Calculations on alpha-Si3N4 with DFT-PBEsol yield a lattice constant a of 7.774 Å, a lattice constant c of 5.635 Å, a density of 3.160 g/cm³ and a mean distance to the nearest neighbour of 1.732 Å. Experiment gives it a = 7.748 Å (α, X-ray diffraction) and a density of 3.185 g/cm³ (α, x-ray diffraction).
With DFT-PBE, we obtain for Al8P7As (Cm, No. 8) a bulk modulus of 81 GPa.
Calculations on BeZnSeTe (P3m1) (-3% biaxial strain in the (0001) plane) with MACE-MPA-0 (machine-learned potential) yield an energy relative to the unstrained cell of 15.67 meV/atom and a mean in-plane stress, positive in tension of -3.681 GPa.
With DFT (r2SCAN), we obtain for Ga2PAs (P3m1) a mean electron mass of 0.19 electron masses.
Calculations on SiGe (Imm2) with DFT (r2SCAN) yield a transverse speed of sound in a polycrystal of 3.986 km/s and an elastic Debye temperature of 472.2 K.
Calculations on orthorhombic K3SbS4 (+1% biaxial strain in the (001) plane) with DFT (LDA) yield a mean electron mass of 0.46 electron masses.
Calculations on Al2PAs (R3m) (-1% biaxial strain in the (0001) plane) with GFN1-xTB (tight binding) yield an energy relative to the unstrained cell of 2.033 meV/atom and a mean in-plane stress, positive in tension of -1.544 GPa.
With DFT (LDA), we obtain for MgZnO2 (P3m1, No. 156) a volume of 11.4 Å³ per atom.
Calculations on Al5InWO12 (P1, No. 1) (+0.5% biaxial strain in the (001) plane) with DFT-PBE yield a volume of 10.0 Å³ per atom.
With WC, we obtain for bcc Ta a volume of 17.7 Å³ per atom. Experimentally, Ta (Im-3m) has a volume of 18.01 Å³/atom (diffraction).
With DFT (LDA), we obtain for Pb2TiSnO6 (Pmm2, No. 25) (-1.5% biaxial strain in the (001) plane) (remark: doubtful) a mean electron mass of 0.72 electron masses.
With CHGNet 0.3.0 (machine-learned potential), we obtain for TiTaO4 (Cmmm, No. 65) a volume of 11.5 Å³ per atom.
Calculations on CoPdSi2 (P2_1, No. 4) (+2% biaxial strain in the (100) plane) with DFT-PBEsol yield a density of states within about 0.2 eV of the Fermi level of 0.429 states/eV per atom, an energy relative to the unstrained cell of 7.126 meV/atom and a mean in-plane stress, positive in tension of 4.605 GPa.
With EAM (force field), we obtain for L10 NiCu (P4/mmm) (+4.5% biaxial strain in the (100) plane, other dimensions held) a lowest optical phonon at the zone centre (negative if imaginary) of 145.4 cm⁻¹.
Calculations on InGaP2 (P3m1, No. 156) (+3.6% shear strain between [1-100] and [11-20]) with DFT-PBEsol yield a mean distance to the nearest neighbour of 2.400 Å, a shortest distance from In to its first shell of neighbours of 2.489 Å and a longest distance from In to its first shell of neighbours of 2.544 Å.
Calculations on Au3In3N2Sb2 (P4mm) with PET-MAD-S 1.6 (machine-learned potential) (remark: without LO-TO splitting) yield a top optical phonon of 502 cm⁻¹.
With DFT (r2SCAN), we obtain for Ca2CoV2O8 (Cmce, No. 64) a net moment of 0.00 μB per atom.
With rev-vdW-DF2, we obtain for CoTe2 (P-3m1, No. 164) a volume of 22.4 Å³ per atom. As measured, CoTe2 (Pnnm) has a volume of 21.60 Å³/atom (diffraction).
With DFT-PBEsol, we obtain for Mo2Ni3Ag3 (Pm) (+1.5% shear strain between [010] and [100]) a theoretical band gap of 0.00 eV.
Calculations on Mn2ZrTiO6 (R3, No. 146) with LAK yield a theoretical smallest direct gap of 1.887 eV.
With PBE+D3(BJ), we obtain for Nb2WMoS8 (Cm, No. 8) (-3.6% biaxial strain in the (100) plane) a longest distance from Mo to its first shell of neighbours of 2.395 Å and a strain normal to the (100) plane of 1.284 %.
Calculations on GeSi2O6 (C2/c) with DFT (r2SCAN) yield a theoretical smallest direct gap of 4.636 eV.
Calculations on InGaO3 (Cm, No. 8) (-1.5% uniaxial strain along [010]) with DFT-PBEsol yield a mean electron mass of 0.18 electron masses.
With DFT-PBEsol, we obtain for ferruccite (NaBF4) (Cmcm, No. 63) an energy of formation of -2.97 eV per atom. As measured, it has a formation enthalpy of -1844.7 kJ/mol, or -3.1865 eV/atom (298 K).
With DFT-PBEsol, we obtain for Sn3SiO8 (P2/m) an energy of formation of -1.94 eV per atom.
Calculations on Fe2PtPd (P4/mmm) (spins alternating (001) planes) with DFT-PBE (remark: doubtful: it includes the strain energy of another functional's geometry) yield an energy relative to the ferromagnetic start of 45.28 meV per Fe atom.
With DFT (LDA), we obtain for rhombohedral LaAlO3 (R-3c) a lattice constant a of 5.309 Å, a lattice constant c of 12.95 Å, a density of 6.741 g/cm³, a mean distance to the nearest neighbour of 2.002 Å, a shortest distance from La to its first shell of neighbours of 2.483 Å and a longest distance from La to its first shell of neighbours of 2.827 Å. Experimentally, it has a = 3.79 Å (pseudo-cubic perovskite, single crystal, pseudo-cubic lattice parameter) and a density of 6.51 g/cm³ (rhombohedral perovskite).
Calculations on SnSiGe2 (P-4m2, No. 115) with DFT-PBEsol yield a shear modulus (Hill average) of 40.02 GPa, a Young's modulus (Hill average) of 99.32 GPa, an elastic constant C11 of 121.4 GPa, an elastic constant C12 of 26.49 GPa, an elastic constant C13 of 43.79 GPa and an elastic constant C33 of 104.0 GPa.
With DFT (r2SCAN), we obtain for Na4SeSO8 (F222, No. 22) (-3.6% uniaxial strain along [100], other dimensions held) an energy relative to the unstrained cell of 4.956 meV/atom and a uniaxial stress, positive in tension of -3.500 GPa.
Calculations on RuNi3Ge3Si (Pm) (-1.2% biaxial strain in the (001) plane) with SevenNet-0 (machine-learned potential) (remark: doubtful: it relaxed to a cell whose proportions differ from the given one's by over 8%) yield a volume of 13.6 Å³ per atom.
With DFT-PBEsol, we obtain for SrZn13 (Fm-3c, No. 226) a lattice constant a of 12.02 Å, a density of 7.177 g/cm³, a mean distance to the nearest neighbour of 2.590 Å, a shortest distance from Zn to its first shell of neighbours of 2.514 Å and a longest distance from Zn to its first shell of neighbours of 2.885 Å. In the lab, it shows a = 12.23 Å (NaZn13 type).
Calculations on InAlSb2 (P-4m2, No. 115) with PET-OMat-S (machine-learned potential) yield a shear modulus (Hill average) of 22.35 GPa, a Young's modulus (Hill average) of 57.14 GPa, an elastic constant C11 of 77.47 GPa, an elastic constant C12 of 19.13 GPa, an elastic constant C13 of 33.09 GPa and an elastic constant C33 of 61.20 GPa.